LDA gives chalcopyrite MgSiN₂ in I4̄2d, no. 122 a cell volume per atom of 10 Å^3/atom.

PBE+D3(BJ) predicts that Bi₂TeSe in P3m1, no. 156 (-3% uniaxial strain along [1-100]) has a cell volume per atom of 31 Å^3/atom.

SevenNet-l3i5 (machine-learned potential) gives AlTaO₄ in P4̄m2, no. 115 a cell volume per atom of 10 Å^3/atom. Measurements on AlTaO4 (C2/m) find a volume of 11.73 Å³/atom (diffraction).

SevenNet-l3i5 (machine-learned potential) predicts that CaSrZr₂O₆ in P4/mmm, no. 123 has a cell volume per atom of 15 Å^3/atom.

r²SCAN predicts that CaSrHf2O6 in Amm2 has a cell volume per atom of 14 Å^3/atom.

CHGNet 0.3.0 (machine-learned potential) predicts that TiVO₄ in I4̄m2, no. 119 (+0.5% uniaxial strain along [001]) has a cell volume per atom of 12 Å^3/atom.

PET-MAD-S 1.6 (machine-learned potential) predicts that GeSiCSn in Pmm2, no. 25 (at 4 GPa) has a cell volume per atom of 17 Å^3/atom.

GGA-PBE gives Zr3Fe4Sb2 in P-62m (+1.5% uniaxial strain along [11-20]) a cell volume per atom of 17 Å^3/atom.

GGA-PBEsol predicts that monoclinic RbTaO₃ in C2/m, no. 12 (+3.6% uniaxial strain along [010]) has a cell volume per atom of 17 Å^3/atom. Experiment gives unstrained RbTaO3 (C2/m) a volume of 16.53 Å³/atom (diffraction).

GGA-PBE predicts that Ti₄Ir₅Ni in P4/mmm, no. 123 has a cell volume per atom of 15 Å^3/atom.

PET-OMat-S+D3(BJ) (machine-learned potential) gives MgZn₃O₄ in P3m1, no. 156 a cell volume per atom of 12 Å^3/atom.

GGA-PBEsol predicts that Ge₆Sn₂Se₇Te in Pm, no. 6 (-1.5% biaxial strain in the (001) plane) (remark: doubtful: it relaxed to a cell whose proportions differ from the given one's by over 8%) has a cell volume per atom of 23 Å^3/atom.